First-principles data

Task: estimate the AFQMC on cohesion (against r2SCAN) result for LiAlO2 in I-42d, #122.
Answer: cohesive energy correction ΔE_coh from AFQMC 0.03 eV per atom

Q: What does r2SCAN give for V2GeAs in P21/m?
A: The shear modulus G is 74 GPa and the Young's modulus (Y) is 174 GPa.

Q: What does r2SCAN+U give for ScTiO3 in R-3, #148?
A: The crystallographic density D_x is 4.17 g cm⁻³ and the decomposition energy ΔE_d (compound minus competing phases) is 33 meV per atom.

Task: estimate the HSE06+D3 result for HgWI6 in P-1, #2.
Answer: volume 34.2 Å^3/atom

Q: What does r2SCAN give for Ca5CAs2 in P2_1/c, #14?
A: The volume is 25.6 Å^3/atom.

Q: What does r2SCAN give for NaCa2Se in P4/nmm, #129?
A: The bulk modulus B_0 is 22 GPa.

Q: What does r2SCAN give for CoPt in P6_3/mmc, #194?
A: The enthalpy of formation is -0.04 eV per atom.
When CoPt (P4/mmm) is measured, the formation enthalpy is -0.13 eV/atom (thermochemical compilation).

Q: What does r2SCAN+rVV10 give for La2SiN2S2 in P2_1/c, #14?
A: The enthalpy of formation is -1.91 eV per atom.

Q: What does HSE06 give for Th14Hf7TiO44 in P1?
A: The calculated smallest direct band-gap energy E_g,dir is 5.27 eV.

Q: What does diffusion Monte Carlo on cohesion (with LDA's fixed nodes) give for ordered MgSe0.2S0.8 in I4/mmm, #139?
A: The DMC atomization energy per atom is 3.85 eV per atom.

Task: estimate the G0W0@r2SCAN result for Li4Fe3CoAs4 in P-42m, #111 (start: r²SCAN).
Answer: quasiparticle renormalization factor Z at E_F from G₀W₀ on top of r²SCAN 0.59, reduction in band dispersion at E_F by G₀W₀ corrections to r²SCAN 6 % and occupied bandwidth from G₀W₀ on top of r²SCAN 6.43 eV

Q: What does r2SCAN+rVV10 give for RhO(OH) in P2_1/m, #11 (nonmagnetic calculation)?
A: The enthalpy of formation is -1.00 eV per atom.